Calculated properties

At the DFT-HSE06 level, InAl7N8 (space group Cm) shows a computed bandgap energy of 4.57 eV. According to Boltzmann equation in r2SCAN, G-type Nd$_{2}$Si$_{2}$O$_{7}$ (space group P2$_{1}$/c) (temperature: 300) has a r²SCAN-calculated mean κ$_{ph}$ at room temperature of 1.45 W/(m·K), a lattice thermal conductivity along the least conductive direction at room temperature (BTE, r2SCAN) of 1.40 W/(m·K), a r2SCAN Boltzmann-transport lattice thermal conductivity anisotropy (highest/lowest direction) at room temperature of 1.11, an average phonon linewidth-to-frequency ratio at room temperature from the Boltzmann transport equation with r2SCAN of 2.95 % and a fractional contribution of intermode tunnelling to κ$_{ph}$ at room temperature from the phonon Boltzmann equation in r2SCAN of 32.21 %. When Nd2Si2O7 (P41) is measured, the thermal conductivity is 1.2 W/(m K) (polycrystal, 295 K, steady-state thermoreflectance). According to r2SCAN+rVV10, Zr$_{3}$Tl$_{4}$Te$_{8}$ (space group P4$_{1}$32) (temperature: 300) has a c-axis phonon thermal conductivity κ$_{ph}$ at room temperature (Boltzmann transport equation, r²SCAN meta-GGA) of 0.42 W/(m·K). According to r2SCANh, KBiI3O10H (space group P-1, #2) has a magnetic moment of 0.00 Bohr magnetons per atom.